trigonal palladium ruthenium fluoride (PdRuF6) in P-3 | r2SCAN meta-GGA | net spin moment 0.00 Bohr magnetons per atom
orthorhombic Co7Ni5 intermetallic in Pmm2, +3% [001] uniaxial strain, lateral dimensions fixed | HISS | net spin moment 1.60 Bohr magnetons per atom
monoclinic IrNiAg3Pt2 intermetallic in Cm | r2SCAN meta-GGA | net spin moment 0.28 Bohr magnetons per atom
tetragonal ZrMn2Zn3 intermetallic in P4/mmm, (001) in-plane biaxial strain of -3%, no out-of-plane cell relaxation | r2SCAN meta-GGA | net spin moment 0.00 Bohr magnetons per atom
Lu2IrCo in P4/mmm, at 10 GPa | LAK | net spin moment 0.13 Bohr magnetons per atom
cubic BaFeO3 in Pm-3m, [001] axis strained uniaxially by +1.2% | TPSS | net spin moment 0.71 Bohr magnetons per atom; vs experiment: unstrained BaFeO3 (cubic perovskite, Pm-3m): saturation moment per atom = 0.7 μB (powder, in a saturating field, magnetisation)
orthorhombic iron cobalt palladium boride (Fe4Co3PdB4) in Amm2, [100]–[010] shear strain: +1.8% | DFT (PBEsol) | net spin moment 0.82 Bohr magnetons per atom
high-temperature V3O5 in C2/c, at 2.5 GPa | GAM | net spin moment 0.62 Bohr magnetons per atom
tetragonal CoPt2 intermetallic in I4/mmm | r2SCAN meta-GGA | net spin moment 0.91 Bohr magnetons per atom
tetragonal CmSi2 in I4_1/amd | HISS | net spin moment 2.27 Bohr magnetons per atom
monoclinic H4MnO2Cl2 in C2/m, [001] axis strained uniaxially by +3% | DFT-LDA (remark: not the ground state) | net spin moment 0.56 Bohr magnetons per atom
cubic cobalt iron silicide (Co2FeSi) in Fm-3m, [001]–[110] shear strain: +3.6% | r2SCAN meta-GGA | net spin moment 1.50 Bohr magnetons per atom; vs experiment: unstrained Co2FeSi (L2_1 Heusler, Fm-3m): saturation moment per atom = 1.492 μB (5 K, SQUID magnetometry)
trigonal FeAg3C6N6 in P-31m | mBEEF | net spin moment 0.06 Bohr magnetons per atom
Co4Al3Ni3 in P3m1 | HSE06 hybrid DFT | net spin moment 0.90 Bohr magnetons per atom
Na2Li2MoO4 in C2/m | HISS | net spin moment 0.22 Bohr magnetons per atom
trigonal vanadium iron aluminum carbide (V3FeAl2C2) in P3m1, -2% (0001) biaxial strain | SOGGA | net spin moment 0.22 Bohr magnetons per atom
cubic Mn4CoNi7Al4 intermetallic in P-43m | r2SCAN meta-GGA | net spin moment 1.24 Bohr magnetons per atom
tetragonal calcium copper iron germanide (CaCuFeGe2) in I-4m2, -2.4% (001) biaxial strain | optB88-vdW (remark: not the ground state) | net spin moment 0.35 Bohr magnetons per atom
tetragonal Ni5AuIn2 intermetallic in I4/mmm | HISS | net spin moment 0.57 Bohr magnetons per atom
tetragonal CoFe2Ni9 intermetallic in P4/mmm | r2SCAN meta-GGA | net spin moment 1.21 Bohr magnetons per atom
monoclinic Ni3Ir2PtCu9 intermetallic in Cm | r2SCAN meta-GGA | net spin moment 0.21 Bohr magnetons per atom
orthorhombic iron boride (FeB) in Cmcm, +1.5% [010] uniaxial strain, lateral dimensions fixed | TPSS | net spin moment 0.76 Bohr magnetons per atom; vs experiment: unstrained FeB (FeB type, Pnma): saturation moment per atom = 0.56 μB (bulk magnetic measurements)
Ni2SiO4 spinel, +3% (001) biaxial strain | PBEsol+U | net spin moment 0.57 Bohr magnetons per atom
hexagonal GdPd2Ga3 intermetallic in P6/mmm | rVV10+U | net spin moment 1.20 Bohr magnetons per atom
rhombohedral bismuth nickel gallium oxide (BiNi2GaO6) in R3, (11-20) in-plane biaxial strain of -3.6%, no out-of-plane cell relaxation | HSE06 hybrid DFT | net spin moment 0.20 Bohr magnetons per atom
rhombohedral FePt intermetallic in R-3m | r2SCAN meta-GGA | net spin moment 1.70 Bohr magnetons per atom; vs experiment: FePt (L1_0, P4/mmm): saturation moment per atom = 1.7 μB (approximate value, magnetometry)
YMnFeGe2 in I-4m2, +1.5% biaxial strain in the (001) plane, other dimensions held | DFT-LDA | net spin moment 0.54 Bohr magnetons per atom
tetragonal CoRu2Cu intermetallic in P4/mmm | DFT (PBEsol) | net spin moment 0.20 Bohr magnetons per atom
Mn2CuNiSe4 in P-42m | DFT (PBEsol) | net spin moment 0.88 Bohr magnetons per atom
tetragonal LaCeNi2Bi2 intermetallic in P-4m2 | DFT (PBEsol) | net spin moment 0.14 Bohr magnetons per atom
Gd2HfN2S2 in I4/mmm | r2SCAN meta-GGA | net spin moment 2.00 Bohr magnetons per atom
CrFe2S4 in Cm | r2SCAN meta-GGA (remark: doubtful: the cells may be in different spin or electronic states, so their differences needn't come from the stated change) | net spin moment 1.43 Bohr magnetons per atom